Calculated properties

At the r2SCAN+U level, Cr1 Mn1 O8 P2 (P21/m) shows an energy of formation of -2.38 eV per atom.

At the r2SCAN+U level, Fe1 Nd3 O6 (Cmc21) shows an energy of formation of -3.25 eV per atom.

In the lab, CaTiO3 (perovskite, orthorhombic, Pnma) shows a formation enthalpy of -1661 kJ/mol (298 K). According to DFT (r2SCAN), tetragonal CaTiO3 (I4/mcm) has an energy of formation of -3.43 eV per atom.

At the DFT (r2SCAN) level, O5 Sr1 Ti2 (C2) shows an energy of formation of -3.39 eV per atom.

According to r2SCAN+rVV10, Gd1 Rb1 Te4 (P4/nbm) has an energy of formation of -1.11 eV per atom.

As measured, Bi2 Se3 (R-3m) has a formation enthalpy of -139.6 kJ/mol (powder, 298 K, EMF of concentration cells). At the r2SCAN+rVV10 level, Bi2 Se3 (P-3m1) shows an energy of formation of -0.43 eV per atom.

According to r2SCAN+U+rVV10, Cl9 Cr2 In3 (P63/mmc) has an energy of formation of -1.23 eV per atom.

Experimentally, Cl2 O2 U1 (Pnma) has a formation enthalpy of -297 kcal/mol (298 K). According to DFT (r2SCAN), Cl2 O2 U1 (Pnma) has an energy of formation of -2.62 eV per atom.

At the DFT (r2SCAN) level, Ba2 F2 Fe2 O1 Se2 (I4/mmm) shows an energy of formation of -2.31 eV per atom.

At the DFT (r2SCAN) level, Al1 F6 Li1 Mg1 (P321) shows an energy of formation of -3.72 eV per atom.

At the r2SCAN+U level, CuFe2(AsO4)2(OH)2 (P-1) shows an energy of formation of -1.41 eV per atom.

Experiment gives MgSiO3 (Pbcn) a formation enthalpy of -3086.2 kJ/mol for Mg2Si2O6 (protoenstatite, 298 K). According to DFT (r2SCAN), protoenstatite (MgSiO3) has an energy of formation of -3.06 eV per atom.

At the DFT (r2SCAN) level, Co2B (I4/mcm) shows an energy of formation of -0.18 eV per atom.

According to r2SCAN+rVV10, F2 H4 N2 Sn1 (C2/m) has an energy of formation of -1.11 eV per atom.

According to DFT (r2SCAN), H4 Na2 Pt1 (I4/mmm) has an energy of formation of -0.45 eV per atom.

According to DFT (r2SCAN), Zr3O2 (R-3c) has an energy of formation of -2.29 eV per atom.

At the DFT (r2SCAN) level, Ag1 Cu1 O4 V1 (Pnma) shows an energy of formation of -1.53 eV per atom.

According to DFT (r2SCAN), Ba4 Ir2 O9 (P-3m1) has an energy of formation of -2.08 eV per atom.

Experimentally, NbCr2 (Fd-3m) has a formation enthalpy of -0.03006 eV/atom (drop solution calorimetry). At the DFT (r2SCAN) level, C15 NbCr2 shows an energy of formation of 0.15 eV per atom.

According to r2SCAN+U, Ca1 In1 Mo2 O8 (I-4) has an energy of formation of -2.26 eV per atom.

According to DFT (r2SCAN), Br3 C1 Li1 N2 Sr2 (Fd-3m) has an energy of formation of -1.67 eV per atom.

According to DFT (r2SCAN), O6 Ru1 Sr3 (P1) has an energy of formation of -2.36 eV per atom.

At the DFT (r2SCAN) level, Ag1 Mg1 O4 P1 (I-4) shows an energy of formation of -2.21 eV per atom.

According to r2SCAN+U, Fe1 O7 Sb1 Y2 (Imma) has an energy of formation of -2.80 eV per atom.

According to DFT (r2SCAN), O9 Sc4 Sr3 (R3) has an energy of formation of -3.52 eV per atom.

According to r2SCAN+U, Ho2NiB4O10 (P21/c) has an energy of formation of -3.02 eV per atom.

In the lab, Hf1 O3 Sr1 (monoclinic) shows a formation enthalpy of -1783.6 kJ/mol (298 K). According to DFT (r2SCAN), Hf1 O3 Sr1 (R-3c) has an energy of formation of -3.65 eV per atom.

At the DFT (r2SCAN) level, H9 In1 N2 O8 P2 (Fdd2) shows an energy of formation of -1.40 eV per atom.

According to DFT (r2SCAN), As1 Bi1 O5 Pb1 (C2/m) has an energy of formation of -1.42 eV per atom.

According to DFT (r2SCAN), Ba1 Ga1 O6 Te1 (P-31c) has an energy of formation of -1.76 eV per atom.

According to DFT (r2SCAN), As2 Hf1 Ni4 (P42/mnm) has an energy of formation of -0.51 eV per atom.

According to DFT (r2SCAN), double perovskite NaLaMgTeO6 has an energy of formation of -2.42 eV per atom.